Computed values

We ran HSE06@PBE on θ-aluminum oxide in C2/m and found that its computed Eg^dir is 6.763 eV. Measurements on Al2O3 (α (sapphire), R-3c) find a band gap of 8.8 eV.

When MnP-type FeAs in Pnma (at 20 GPa) is calculated with PBE, the lattice parameter along the a axis is 5.324 Å, the lattice constant b is 3.124 Å, the unit cell dimension c is 5.855 Å, the density is 8.918 g/cm³, the mean nearest-neighbour distance is 2.275 Å and the shortest bond length from Fe to its first coordination sphere is 2.275 Å. Experimentally, FeAs (orthorhombic MnP-type, Pnma) has a = 5.442, b = 3.373, c = 6.028 Å (300 K, Pnma setting, diffraction, on the paper's own axes). Experimentally, FeAs (orthorhombic, Pnma) at ambient pressure has a density of 7.85 g/cm³.

We ran PBE on K₄PbCTe in R3m and found that its computed Eg^dir is 1.157 eV.

When ordered Ge₀.₃Si₀.₇ in Cm is calculated with LDA (remark: doubtful), the average electron effective mass is 0.27 m0.